Computed values

Compound	Space group	Theory	Remark	Bulk modulus B [GPa]	experiment
AgNiSn	P4$_{2}$/mmc, no. 131	DFT-PBEsol	-	111	-
Ta$_{8}$CoSi$_{3}$	P422, no. 89	DFT-PBEsol	-	229	-
Cd$_{3}$Zn$_{3}$S$_{2}$Se$_{4}$	P3m1, no. 156	Stillinger-Weber (force field)	-	66	-
CdSnS$_{3}$	Pnma, no. 62	PET-OMAD-S (machine-learned potential)	-	68	-
SrMgAg$_{2}$Zn$_{2}$	P-3m1, no. 164	PET-OMat-S (machine-learned potential)	-	45	-
SrCaSc2P2O2	Pm	SG4	-	53	-
HfTiMnNi	P4mm, no. 99	hybrid DFT (HSE06)	-	172	-
Mn$_{2}$FeSi	Pmmm, no. 47	DFT-PBEsol	doubtful	238	-
CaPdCuP2	I-4m2	DFT-PBEsol	-	116	-
TiTaNb	P3m1, no. 156	PET-OMat-S (machine-learned potential)	-	148	-
Cd3HgS3Te	Pc	PET-OMat-S (machine-learned potential)	-	47	-
BaPd2Al	Pmmn	PET-OMat-S (machine-learned potential)	-	46	-
CsCl-type VRu	-	DFT-PBEsol	-	277	-
ScAl$_{2}$N$_{3}$	I-4m2, no. 119	PET-OMAD-S (machine-learned potential)	-	175	-
ordered BaZnSi$_{0.5}$Sn$_{0.5}$	P-6m2, no. 187	hybrid DFT (HSE06)	-	42	-
Ta$_{2}$V$_{3}$Re	R-3m, no. 166	DFT-PBEsol	-	245	-
CdGaAsS	R3m, no. 160	MACE-MPA-0 (machine-learned potential)	-	55	-
Cd$_{6}$HgSe$_{3}$Te$_{4}$	R3m, no. 160	SevenNet-l3i5+D3(BJ) (machine-learned potential)	-	41	-
WMo$_{2}$Pt	P4$_{2}$/mmc, no. 131	EAM (force field)	-	282	-
RbBrCl$_{2}$	R-3m, no. 166	vdW-DF-cx	-	13	-
ScPtF$_{6}$	P-1, no. 2	DFT-PBEsol	-	17	-
V$_{2}$S$_{5}$	P2$_{1}$/m, no. 11	PET-MAD-S 1.6+D3(BJ) (machine-learned potential)	-	41	-
rhombohedral AlF$_{3}$	-	DFT (r2SCAN)	-	46	bulk modulus 53.06 GPa (powder, 295 K, diamond-anvil X-ray diffraction)
Y6In3PN2	C2/m	PET-OMat-S (machine-learned potential)	-	71	-